Computed values

Formula, Space group, System, Theory, Remark, Result, lab value
In2Sc2GaAlN6, "Cm, #8", -, RPBE, doubtful, hole effective mass (harmonic mean over directions) 1.425 m₀, -
GaAl2P3, "P3m1, #156", -, DFT (PBEsol), -, G_VRH 48.14 GPa; Hill-averaged Young's modulus 121.8 GPa; second-order elastic constant C11 160.0 GPa; second-order elastic constant C12 54.70 GPa; second-order elastic constant C13 44.68 GPa; second-order elastic constant C33 169.5 GPa, -
CuAl, "R-3m, #166", "(11-20) facet, film thickness 6.9 Å", DFT (PBEsol), doubtful, density of states N(E) averaged over approximately EF ± 0.2 eV 0.355 states/eV per atom, -
Li5CuO2S, "P4/mmm, #123", "chlorine substitutional on sulfur, 1 out of 4", SevenNet-0 (machine-learned potential), -, substitution energy -0.68 eV, -
Sn2Ge2Te3Se, -, sheet, DFT (PBE), doubtful, electron affinity (EA) 3.58 eV, -
α-germanium(II) selenide, -, "sheet, 1 ML", HSE06@PBE, -, electron affinity (EA) 3.14 eV, GeSe (Pnma): electron affinity = 4.27 eV (ionisation energy less the band gap)
WGeSi, "I4mm, #107", "(110) facet, film thickness 13.9 Å", optB86b-vdW, -, WF 4.54 eV, -
cesium hexabromoplatinate(IV), -, "(110) film, slab thickness of about 8 Å, surface indexed in the ordered cell", HSE06@PBE, -, valence band maximum below the vacuum level 7.23 eV, -
C54 titanium digermanide, "Fddd, #70", "(001) facet, film thickness 11.0 Å", DFT (LDA), doubtful: it includes the strain energy of another functional's geometry, E_surf 1.92 J/m², -
NbWMo2S8, "P1, #1", -, PBE+D3(BJ), doubtful: it relaxed to a cell whose proportions differ from the given one's by over 8%, density of states N(E) averaged over approximately EF ± 0.4 eV 0.242 states/eV per atom, -
AlB2-type molybdenum diboride, -, "(11-20) facet, film thickness 6.0 Å", vdW-DF-cx, -, computed bandgap 0.00 eV, "bulk MoB2 (hexagonal, P6/mmm): band gap = 0 eV (metallic, no gap)"
cotunnite-type calcium dihydride, "Pnma, #62", "(010) facet, film thickness 7.1 Å", GLLB-SC, -, computed bandgap 6.45 eV, -